Calculated properties

| Crystal | Space group | System | Functional | Remark | Result | lab value |
|---|---|---|---|---|---|---|
| cubic SrF2 | Fm-3m | - | DFT-PBEsol | - | volume 16.0 Å³ per atom | volume = 15.54 Å³/atom (diffraction) |
| trigonal Zn$_3$SeTe$_2$ | P3m1 | - | mBJ | - | hole mass (harmonic mean over directions) 0.328 m_e | - |
| orthorhombic CSiO$_4$ | Imm2 | at 7.5 GPa | DFT (r2SCAN) | - | hole mass (harmonic mean over directions) 1.547 m_e | - |
| tetragonal HfSi$_3$C$_4$ | P$\bar{4}$m2 | - | MACE-MPA-0 (machine-learned potential) | doubtful: the cell is unstable against strain in DFT | shear modulus (Hill average) 39.05 GPa; Young's modulus (Hill average) 109.1 GPa; elastic constant C11 350.9 GPa; elastic constant C12 41.58 GPa; elastic constant C13 138.6 GPa; elastic constant C33 249.2 GPa | - |
| monoclinic Sc$_2$InAlGaN$_5$ | Cm | - | hybrid DFT (HSE06) | - | theoretical smallest direct gap 3.184 eV | - |
| orthorhombic InAl$_3$P$_2$As$_2$ | Pmm2 | - | mBJ | - | electron effective mass 0.33 electron masses | - |
| SrI2 | Fm-3m | - | DFT (r2SCAN) | - | Poisson's ratio (Hill average) 0.365; longitudinal speed of sound in a polycrystal 2.747 km/s; transverse speed of sound in a polycrystal 1.265 km/s; elastic Debye temperature 120.8 K | - |
| tetragonal SnSiC$_2$ | P$\bar{4}$m2 | +1.5% equibiaxial strain in (110) | MACE-MPA-0 (machine-learned potential) | - | volume 13.5 Å³ per atom | - |